Formula & Space group & Case & Theory & Volume per atom [Å3/atom] & expt. \\
\hline
ordered Hf₀.₇₅Ti₀.₂₅O₂ & Amm2 & - & MACE-MPA-0 (machine-learned potential) & 11 & - \\
CdZnSi2O6 & R3 & -1.5% uniaxial strain along [1-100] & PET-OMAD-S (machine-learned potential) & 10 & - \\
barium tin titanium oxide (Ba₃Sn₂TiO₉) & P4/mmm & -0.8% (100) biaxial strain & PBEsol & 13 & - \\
Ga₂Al₃NP₄ & Cm & -0.5% (100) biaxial strain & GFN1-xTB (tight binding) & 20 & - \\
barium tin titanium oxide (Ba₂SnTiO₆) & P4/mmm & ε_[100] = -0.5%, uniaxial & rigid-ion Morse (force field) & 13 & - \\
barium gallium arsenide (BaGa₂As₂) & P2₁/c & -1.2% (001) biaxial strain & PBE & 27 & unstrained BaGa2As2 (P21/c): volume = 25.62 Å³/atom (200 K, diffraction) \\
B1 TaC & - & - & PBE & 11 & volume = 11.04 Å³/atom (diffraction) \\
molybdenum phosphide (MoP) & P-6m2 & ε_[11-20] = +2.4%, uniaxial & PET-OMat-S (machine-learned potential) & 15 & unstrained MoP (P-6m2): volume = 14.35 Å³/atom (diffraction) \\
scandium indium gallium oxide (ScInGa₂O₆) & R3 & +1.6% (0001) biaxial strain & SevenNet-l3i5 (machine-learned potential) & 12 & - \\
MgZn2-type TiZn₂ & - & - & PBEsol & 14 & volume = 15.19 Å³/atom (diffraction) \\
GeSi₂ & Cm & ε_[010] = +1%, uniaxial & Tersoff (force field) & 21 & - \\
Zn₆S₃SeTe₂ & P3m1 & - & PET-OMAD-S (machine-learned potential) & 23 & - \\
intermetallic TaMo & Cmmm & +1.5% (100) biaxial strain & EAM (force field) & 17 & - \\
hafnium tantalum carbide (HfTa₂C₃) & I4/mmm & ε_[100] = -0.8%, uniaxial & MACE-MPA-0 (machine-learned potential) & 12 & - \\
Fe2Ni & I4/mmm & - & WC & 11 & - \\
intermetallic WCu & R-3m & - & r²SCAN & 14 & - \\
L12 Pd₃Fe & - & - & TPSS & 14 & - \\
anatase TiO2 & I41/amd & -0.5% uniaxial strain along [110] & CHGNet 0.3.0 (machine-learned potential) & 12 & unstrained TiO2 (I41/amd): volume = 12.01 Å³/atom (diffraction) \\
strontium rhenium hydride (Sr₃ReH₇) & P6₃/mmc & ε_[0001] = -3%, uniaxial & MACE-MPA-0 (machine-learned potential) & 15 & - \\
MnP-type CrP & - & -1.5% (100) biaxial strain & RPBE & 12 & unstrained CrP (Pnma): volume = 12.47 Å³/atom (diffraction) \\
intermetallic Ti₄Cu₅Ni & P4/mmm & - & EAM (force field) & 14 & - \\
10H-SiC & P3m1 & pressure: 10 GPa & GFN1-xTB (tight binding) & 11 & SiC (P3m1) at ambient pressure: volume = 10.34 Å³/atom (diffraction) \\
intermetallic Mn₂FeCo₃Ni₆ & Pmm2 & - & MACE-MPA-0 (machine-learned potential) & 11 & - \\
HfZrCN & P4/mmm & pressure: 3 GPa & PBEsol & 12 & - \\
Hf₃N₂O₃ & Cmc2₁ & - & PBEsol & 14 & - \\
Sn₄SSeTe₂ & Pmm2 & - & PET-OMat-S (machine-learned potential) & 30 & - \\
WMoO6 & P4/mmm & P4/mmm order with 33% unlike pairs & PBE & 14 & - \\
Heusler MnNi₂Ge & Fm-3m & - & PBE & 12 & - \\
Cr2VWMn4 & R-3m & +1.5% biaxial strain in the (0001) plane & PET-OMAD-S (machine-learned potential) & 12 & - \\
Ni6InAs & P4/mmm & +2.4% biaxial strain in the (100) plane & PBEsol & 12 & - \\
CsBrF & I4/mmm & -1.5% (001) biaxial strain & PET-OMAD-S (machine-learned potential) & 29 & - \\
copper cadmium phosphide (CuCd₄P₃) & P-6m2 & pressure: 1 GPa & PET-OMat-S (machine-learned potential) & 21 & - \\